Computed values

| compound | space group | system | functional | remark | result | measured |
|---|---|---|---|---|---|---|
| cubic Er<sub>3</sub>CdN | #221 | - | PBEsol | - | atomic volume 22 Å^3/atom | - |
| NiAgAl2 | R3m | - | EAM (force field) | - | atomic volume 16 Å^3/atom | - |
| CdHgZn2Se4 | I-4 | - | HSE06 | - | atomic volume 26 Å^3/atom | - |
| orthorhombic GaAl<sub>3</sub>C<sub>2</sub>O<sub>2</sub> | #42 | - | SCAN+rVV10 | - | Al<sub>2</sub>CO–Ga<sub>2</sub>CO mixing energy (P-4m2 endmembers as reference) -15.76 meV/atom | - |
| orthorhombic GeSnS<sub>2</sub> | #38 | - | LDA (VWN) | doubtful: the gap is so narrow that the bands may be inverted | electron effective mass 0.19 m_0 | - |
| MnP-type NiSi | Pnma | +2% biaxial strain in the (100) plane, other dimensions held | PBEsol | without LO-TO splitting | ω<sub>max</sub>(Γ) 389 cm-1 | NiSi (Pnma): highest zone-centre phonon 398 cm⁻¹ (film, Raman scattering at room temperature) |
| pyrochlore-type scandium disilicate | - | - | rigid-ion Morse (force field) | - | atomic volume 10 Å^3/atom | Sc2Si2O7 (C2/m): volume 11.47 Å³/atom (diffraction) |
| ScPdNi4 | F-43m | - | SG4 | - | Poisson's ratio (Voigt–Reuss–Hill average) 0.293; longitudinal wave velocity of the polycrystalline aggregate 5.955 km s⁻¹; transverse acoustic velocity v<sub>T</sub> in polycrystalline form 3.220 km s⁻¹; Debye temperature (elastic) 461.7 K | - |
| monoclinic HgCdSe<sub>2</sub> | #8 | +1.5% biaxial strain in the (001) plane | r2SCAN | - | atomic volume 30 Å^3/atom | - |
| In2Ga2AsSb3 | Pmm2 | -1% biaxial strain in the (100) plane | PBEsol | - | E<sub>strain</sub> 1.845 meV/atom; mean in-plane stress σ<sub>∥</sub> (positive = tensile) -0.986 GPa | - |
| cubic GaMn<sub>2</sub>Cr | #225 | - | HSE06 | doubtful | mean density of states in a window of roughly ±0.2 eV centred on E<sub>F</sub> 0.281 states/eV per atom; spin polarization near the Fermi level -11.93 %; maximum spin magnetic moment on a single atom 4.127 μ_B | - |
| cubic CuBe<sub>5</sub> | #216 | - | r2SCAN | - | EPC constant λ 0.322; electron mean free path at 300 K 18.52 nm | - |
| monoclinic PdRb<sub>2</sub>AsP | #11 | - | r2SCAN | doubtful | hole effective mass m<sub>h</sub>* harmonically averaged over directions 0.767 m_0 | - |
| CoPtNiSi3 | R3m | - | HSE06 | - | mean density of states in a window of roughly ±0.2 eV centred on E<sub>F</sub> 0.367 states/eV per atom | - |
| orthorhombic HfWSi<sub>2</sub> | #44 | - | r2SCAN+D3(BJ)-ATM+SOC | - | atomic volume 16 Å^3/atom | - |
| rhombohedral KCsSe | #166 | - | PBEsol | - | formation energy -1.1 eV per atom | - |
| orthorhombic Al<sub>3</sub>InSb<sub>2</sub>Bi<sub>2</sub> | #42 | - | r2SCAN | - | hole effective mass m<sub>h</sub>* harmonically averaged over directions 0.078 m_0; maximum zone-centre vibrational frequency of the computational cell 314.6 cm-1; In<sub>2</sub>SbBi–Al<sub>2</sub>SbBi mixing energy (P-4m2 endmembers as reference) 3.881 meV/atom | - |
| Cs2MnF5 | P4/mmm | - | PBEsol+DMFT | - | maximum long-time d-shell magnetic moment in the paramagnetic phase 3.918 μ_B; instantaneous d-shell moment (maximum over sites) 3.967 μ_B | - |
| Nb2Mn3Si | R-3m | - | r2SCAN+rVV10 | - | atomic volume 13 Å^3/atom | - |
| Cs2TeBr3Cl3 | Cm | - | r2SCAN | - | mean bond length between the Cs site and its 12 nearest neighbours 3.836 angstrom | - |
| LaAu4ZnIn | I-4m2 | on the lattice of SrAu4ZnIn | PBEsol | - | mean density of states in a window of roughly ±0.2 eV centred on E<sub>F</sub> 0.373 states/eV per atom | - |
| TaNbW8Mo2 | Cm | - | LDA | - | mean density of states in a window of roughly ±0.4 eV centred on E<sub>F</sub> 0.449 states/eV per atom | - |
| trigonal HgMgS<sub>2</sub> | #156 | - | HSE06 | without LO-TO splitting | ω<sub>max</sub>(Γ) 360 cm-1 | - |
| NbNi2 | Immm | - | vdW-DF-C09 | - | atomic volume 13 Å^3/atom | - |
| trigonal BaK<sub>2</sub>O<sub>2</sub> | #164 | - | PBEsol | doubtful: two programs disagree under PBEsol | hole effective mass m<sub>h</sub>* harmonically averaged over directions 2.607 m_0 | - |
| SrCaAlTaO6 | F-43m | - | r2SCAN | - | maximum zone-centre vibrational frequency of the computational cell 895.7 cm-1 | - |
| orthorhombic Al<sub>5</sub>Ir | #47 | +1.6% biaxial strain in the (010) plane | r2SCAN | - | calculated E<sub>gap</sub> 0.0 eV | - |
| cubic HgMgLiP | #216 | - | LDA | - | formation energy -0.4 eV per atom | - |
| orthorhombic Pt<sub>2</sub>Hf | #63 | - | PBEsol | - | electrical resistivity at 300 K 42 μΩ-cm | - |
| tetragonal TiCdLiNaO<sub>4</sub> | #82 | - | PBEsol | - | calculated lowest direct band-gap energy E<sub>dir</sub> 3.620 eV | - |
| hexagonal ZnKP | #194 | - | HSE06 | - | softest optical mode frequency at q = 0 (negative if unstable) 57.34 cm-1 | - |
| cubic AlNaCs<sub>2</sub>Cl<sub>6</sub> | #225 | - | TPSSh | - | calculated lowest direct band-gap energy E<sub>dir</sub> 5.322 eV | - |